Compound, Space group, Case, lab value, Method, Remark, Highest Γ-point phonon frequency [1/cm]
ordered Si0.375Ge0.625, #25, biaxially strained by -1.5% in the (100) plane, -, Tersoff (force field), without LO-TO splitting, 518
Bi3SbSe3Te3, #6, -, -, r²SCAN+rVV10, without LO-TO splitting, 173
CrWCN, P3m1, -, -, GGA-PBEsol, without LO-TO splitting, 726
1T-platinum disulphide, #164, in the PtSe2 lattice, "PtS2 (P-3m1): highest zone-centre phonon 343 cm⁻¹ (film, Raman)", r²SCAN+rVV10, doubtful: it relaxed to a cell whose proportions differ from the given one's by over 8%; without LO-TO splitting, 314
Al2GaSb3, #44, -, -, GGA-PBE, without LO-TO splitting, 304
SnGe4S5, Cm, -, -, MACE-MPA-0 (machine-learned potential), without LO-TO splitting, 255
lonsdaleite germanium, -, -1.5% [11-20] uniaxial strain, "unstrained Ge (4-layer polytype, P63/mmc): highest zone-centre phonon 299 cm⁻¹ (powder, Raman)", GGA-PBEsol, without LO-TO splitting, 291
AlHf4N3, #194, -, -, PET-MAD-S 1.6 (machine-learned potential), without LO-TO splitting, 543